## Cr$_2$NiZn [P4/mmm]
PBEsol+SOC results
D(E) averaged from about 0.4 eV below to about 0.4 eV above E$_F$: 0.770 states/eV per atom
largest atomic spin magnetic moment: 1.862 Bohr magnetons
magnitude of the largest atomic orbital magnetic moment: 0.009 Bohr magnetons

## Nb$_2$Sn$_3$Se$_{10}$ [C2/m], on the lattice of Nb2Sn3S10
r2SCAN+D3(BJ) results
D(E) averaged from about 0.4 eV below to about 0.4 eV above E$_F$: 0.305 states/eV per atom

## Pt$_2$Al [Pnma]
r2SCAN+rVV10 results
D(E) averaged from about 0.4 eV below to about 0.4 eV above E$_F$: 0.349 states/eV per atom

## La$_3$Pd$_4$Hg$_4$ [Immm]
OFR2 results
D(E) averaged from about 0.4 eV below to about 0.4 eV above E$_F$: 0.543 states/eV per atom

## Ni5AgIn9 [P31m]
SOGGA results
D(E) averaged from about 0.4 eV below to about 0.4 eV above E$_F$: 0.313 states/eV per atom

## Ba$_2$SrY$_3$Ag$_3$Sn$_3$ [Imm2], +2% biaxial strain in the (100) plane
optPBE-vdW results
D(E) averaged from about 0.4 eV below to about 0.4 eV above E$_F$: 0.591 states/eV per atom

## AgSbH$_6$ [P4/mmm], P4/mmm order with 67% unlike pairs
PBEsol results
D(E) averaged from about 0.4 eV below to about 0.4 eV above E$_F$: 0.138 states/eV per atom
ΔE relative to the Fm$\bar{3}$m configuration: 30.33 meV per atom

## C4N5S3 [P-1], at 4.5 GPa
r2SCAN+D3(BJ) results
D(E) averaged from about 0.4 eV below to about 0.4 eV above E$_F$: 0.143 states/eV per atom

## HfZrV$_2$Se$_8$ [P2/m], at 2 GPa
rev-vdW-DF2 results
D(E) averaged from about 0.4 eV below to about 0.4 eV above E$_F$: 0.514 states/eV per atom
spin polarization near the Fermi level: 51.90 %
largest atomic spin magnetic moment: 1.180 Bohr magnetons

## Zr$_5$GaGe$_2$ [I4/mcm]
PBEsol results
D(E) averaged from about 0.4 eV below to about 0.4 eV above E$_F$: 0.890 states/eV per atom

## Ge$_3$NbO$_8$ [Cmmm]
r2SCAN results
D(E) averaged from about 0.4 eV below to about 0.4 eV above E$_F$: 0.149 states/eV per atom

## Mg$_5$ZrTa$_3$ [C2]
MS-B86bl results
D(E) averaged from about 0.4 eV below to about 0.4 eV above E$_F$: 0.586 states/eV per atom

## HgSnAs$_2$ [Cm]
SCAN+rVV10 results
remark: doubtful
D(E) averaged from about 0.4 eV below to about 0.4 eV above E$_F$: 0.196 states/eV per atom

## MgTi$_2$O$_4$ [Cmcm]
HSE06 results
D(E) averaged from about 0.4 eV below to about 0.4 eV above E$_F$: 0.268 states/eV per atom

## MnCr2GeS6 [R3], R3 order with 100% unlike pairs
r2SCAN-L results
D(E) averaged from about 0.4 eV below to about 0.4 eV above E$_F$: 0.325 states/eV per atom
spin polarization near the Fermi level: 40.33 %
largest atomic spin magnetic moment: 4.232 Bohr magnetons

## Ti$_3$Ru$_4$Ir$_2$Al$_3$ [P$\bar{3}$m1], on the lattice of Ti3Ru4Ni2Al3
r2SCAN results
remark: doubtful: the average over energy may be far from the value at the Fermi level itself, and can even change the other way
D(E) averaged from about 0.4 eV below to about 0.4 eV above E$_F$: 0.462 states/eV per atom

## Pt$_4$AuNi$_5$ [P4/mmm], no spin
PBEsol results
D(E) averaged from about 0.4 eV below to about 0.4 eV above E$_F$: 1.726 states/eV per atom
relative energy E$_{rel}$ (FM-initialized state taken as zero): 22.76 meV per Ni atom

## CrTa$_4$NbB$_6$ [P2/m], on the lattice of CrTa4NbC6
PBEsol results
D(E) averaged from about 0.4 eV below to about 0.4 eV above E$_F$: 0.266 states/eV per atom
G$_{VRH}$: 199.2 GPa
Young's modulus (Voigt–Reuss–Hill average): 500.4 GPa
Poisson's ratio (Voigt–Reuss–Hill average): 0.256
polycrystalline longitudinal elastic wave velocity v$_l$: 7.065 km/s
isotropic aggregate V$_S$: 4.045 km/s

## MgV$_2$O$_4$ [Cmcm]
PBEsol results
D(E) averaged from about 0.4 eV below to about 0.4 eV above E$_F$: 0.607 states/eV per atom
spin polarization near the Fermi level: 72.56 %
largest atomic spin magnetic moment: 1.427 Bohr magnetons
measured: MgV2O4 (tetragonally distorted spinel, I-4m2): ordered moment = 0.47 μB (for V, neutron diffraction)

## Nb$_2$MoWSe$_8$ [Pm], +2% biaxial strain in the (001) plane
rev-vdW-DF2 results
D(E) averaged from about 0.4 eV below to about 0.4 eV above E$_F$: 0.424 states/eV per atom
strain energy: 9.376 meV per atom
mean in-plane stress σ$_∥$ (positive = tensile): 3.693 GPa

## Zr$_2$Pt$_2$Se$_7$Te [P3m1], +3.6% shear strain between [1-100] and [11-20]
r2SCAN+D3(BJ) results
D(E) averaged from about 0.4 eV below to about 0.4 eV above E$_F$: 0.184 states/eV per atom
strain energy: 4.764 meV per atom
σ$_{shear}$: 1.766 GPa

## Ag8In3Bi [R3m]
PBEsol results
remark: doubtful: the k-mesh, or the interpolation on it, may be too coarse
D(E) averaged from about 0.4 eV below to about 0.4 eV above E$_F$: 0.286 states/eV per atom

## ZnHg$_3$P$_8$ [C2/m]
LAK results
D(E) averaged from about 0.4 eV below to about 0.4 eV above E$_F$: 0.137 states/eV per atom

## C$_8$H$_6$N$_2$O$_2$Te$_4$ [P$\bar{1}$]
HSE06+D3(BJ) results
D(E) averaged from about 0.4 eV below to about 0.4 eV above E$_F$: 0.058 states/eV per atom